Compound	Symmetry	Case	Functional	Remark	Result	experiment
orthorhombic YGe3	Cmcm	-	PBEsol	-	DOS near EF (about ±0.2 eV) 0.321 states/eV per atom	-
cubic platinum	Fm-3m	-	PBE	-	K0 252 GPa	bulk modulus = 277 GPa (fcc)
rammelsbergite (NiAs2)	Pnnm	+2.4% biaxial strain in the (001) plane	rev-vdW-DF2	-	DOS near EF (about ±0.2 eV) 0.440 states/eV per atom; strain energy per atom 10.78 meV per atom; average in-plane stress (tensile positive) 3.812 GPa	-
perovskite-type Rh3GdB	-	applied [110]–[001] shear of +1.5%	PBEsol	-	calculated electronic band gap 0.00 eV	unstrained Rh3GdB (Pm-3m): band gap = 0 eV (metallic, no gap)
stannite-type copper zinc tin sulphide	-	-	r2SCAN	-	K0 77 GPa	Cu2ZnSnS4 (ordered kesterite, I-4): bulk modulus = 74 GPa (300 K, high-pressure powder XRD)
h-boron nitride	-	-2.4% uniaxial deformation along [1-100]	revPBE	-	electron band mass 0.54 m0	-
hexagonal ordered InTe0.5Se0.5	P-6m2	-	r2SCAN+D3(BJ)	-	mean atomic volume 32.8 Å3/atom	-
trigonal ordered Cd0.25Hg0.25Zn0.5Se	P3m1	+2% equibiaxial strain in (11-20)	RPBE	-	strain energy per atom 4.755 meV per atom; average in-plane stress (tensile positive) 1.367 GPa	-
NbMoS4	-	sheet	PBEsol	-	DOS near EF (about ±0.2 eV) 0.474 states/eV per atom	-
hexagonal iron triiodide	P6_3/mcm	-	LDA	-	total magnetic moment per atom 0.26 Bohr magnetons per atom	-
orthorhombic titanium monosilicide	Cmmm	+1.5% equibiaxial strain in (001)	PET-OMAD-S (machine-learned potential)	-	mean atomic volume 14.3 Å3/atom	-
rhombohedral AsNiO3	R-3c	-	MACE-MPA-0 (machine-learned potential)	not the ground state; doubtful: it relaxed to a cell whose proportions differ from the given one's by over 8%	Hill shear modulus 56.54 GPa; E_VRH 148.4 GPa; C11 243.2 GPa; C12 119.0 GPa; C13 86.16 GPa; C33 158.9 GPa	-
monoclinic ordered SnS0.25Se0.5Te0.25	Pm	at the lattice parameters of Ge4SSe2Te	rev-vdW-DF2	doubtful	DOS near EF (about ±0.2 eV) 0.063 states/eV per atom	-
tetragonal AlScLa2O6	P4/mmm	-	MACE-MPA-0 (machine-learned potential)	-	K0 177 GPa	-
monoclinic ordered Mo0.25W0.75Te2	Pm	-	optB88-vdW	-	DOS near EF (about ±0.4 eV) 0.304 states/eV per atom	-
orthorhombic NbTa2HfC4	Cmmm	-1.5% uniaxial deformation along [100]	PET-OMat-S (machine-learned potential)	-	mean atomic volume 11.5 Å3/atom	-
trigonal MoTiSeS	P3m1	[11-20] axis strained by +1.5%, remaining dimensions unchanged	PBEsol	-	mean nearest-neighbour distance 2.466 Å; minimum first-shell coordination distance d_min of Mo 2.446 Å; maximum first-shell bond length around molybdenum 2.615 Å	-
monoclinic ordered WS0.25Se1.5Te0.25	Cm	-2.25% equibiaxial strain in (100)	GFN1-xTB (tight binding)	-	mean atomic volume 17.9 Å3/atom	-
hexagonal Fe7Tm3C2	P6_3/mmc	-	PBE	-	unit-cell edge length a 5.102 Å; cell parameter along the c axis 13.86 Å	-
spinel cadmium thiochromite	Fd-3m	(001)-plane biaxial strain: +1%, cell clamped out of plane	r2SCAN	-	total magnetic moment per atom 0.86 Bohr magnetons per atom	unstrained CdCr2S4 (Fd-3m): saturation moment per atom = 0.8571 μB
orthorhombic CuFe3	Cmmm	-	PBEsol	-	mean atomic volume 11.1 Å3/atom	-
monoclinic SnZrPb2O6	Cm	-	MACE-MPA-0 (machine-learned potential)	without LO-TO splitting	highest-frequency Γ mode without LO–TO splitting 698 cm-1	-
Pb4SSe2Te	Pmm2	-4.5% biaxial strain in the (001) plane	rev-vdW-DF2	-	maximum first-shell bond length around lead 4.198 Å; ε⊥ (normal to the (001) plane) 8.169 %	-
Pd5CaSe	P4/mmm	-	PBEsol	-	lowest zone-centre optic mode frequency (negative when imaginary) 87.89 cm-1	-